First-principles data

Calculations on a Ba atom occupying a Sr lattice site (Ba_Sr) in orthorhombic SrSnO3 (strontium stannate) [Imma] (substitution level 1/6) with PBEsol yield a calculated widest gap near the Fermi level of 1.763 eV and a calculated gap between filled and empty levels of 1.763 eV. When undoped SrSnO3 (Pnma) is measured, the band gap is 4.16 eV.
Calculations on a neutral H vacancy defect (Vac_H) (next to 1 S) in triclinic Cs2H2SSe [P1] (36-atom supercell) with HSE06 yield a calculated widest gap near the Fermi level of 2.364 eV, a calculated gap between filled and empty levels of 1.483 eV and a net spin moment of the cell of 1 μB.
With r²SCAN+rVV10, we obtain for a C atom occupying a N lattice site (C_N) (site 3 of 4) in orthorhombic Sc3InN4 [Cmmm] (substitution level 1/16) (remark: doubtful: the moment doesn't fit the electron count, so bands are partly filled on this k-mesh) a calculated widest gap near the Fermi level of 0.604 eV and a calculated gap between filled and empty levels of 0.000 eV.
With DD-r²SCANH, we obtain for a P atom occupying an O lattice site (P_O) in tetragonal rutile tin dioxide (with 6.25% phosphorus) a calculated widest gap near the Fermi level of 2.528 eV, a calculated gap between filled and empty levels of 2.528 eV, a net spin moment of the cell of 1 μB and a largest spin moment on one atom of 0.544 μB. Experimentally, undoped SnO2 (rutile, P42/mnm) has a band gap of 3.8 eV (powder, UV-vis-NIR diffuse reflectance).